DFT results

Q: What does HSE06 hybrid DFT give for C$_2$Sc$_2$Ta in C2/c (under biaxial strain of -2% in the (001) plane)?
A: The theoretical band-gap energy is 0.0 eV.

Q: What does M06-2X give for BaFeLaO$_6$Sn in Pc (FM spin arrangement)?
A: The theoretical band-gap energy is 7.2 eV.

As measured, MnTe (P63/mmc) has a band gap of 1.3 eV (roughly, an indirect gap, at liquid-helium temperature, on a bulk sample).
Q: What does DFT-LDA give for manganese telluride in P4/nmm (at the lattice parameters of CoTe)?
A: The theoretical band-gap energy is 0.0 eV.

Task: estimate the r2SCAN meta-GGA result for Co$_3$CuNi$_3$Pt in Fmmm.
Answer: theoretical band-gap energy 0.0 eV

Task: estimate the HSE06 hybrid DFT result for Nd2Zr2O7 in C2/m (on the lattice of Gd2Zr2O7).
Answer: theoretical band-gap energy 4.7 eV

Task: estimate the HSE06+D3(BJ) result for FeS$_6$V$_2$ in C2/m.
Answer: theoretical band-gap energy 0.0 eV

Q: What does DFT-LDA give for Al$_{12}$MoNb$_2$ in Cm (under uniaxial strain of +1% in the [010] direction)?
A: The theoretical band-gap energy is 0.0 eV.

Task: estimate the r2SCAN meta-GGA result for Cu$_4$Ti$_3$ in I4/mmm (-2.4% [001] uniaxial strain, lateral dimensions fixed).
Answer: theoretical band-gap energy 0.0 eV